- 2H-WTe2 (P63/mmc), -1.5% uniaxial strain along [11-20]: TASK calculated Eg 1.1 eV; vs experiment: WTe2 (1T' monolayer, Pmn21): band gap 0.06 eV (monolayer, film, doped, ARPES)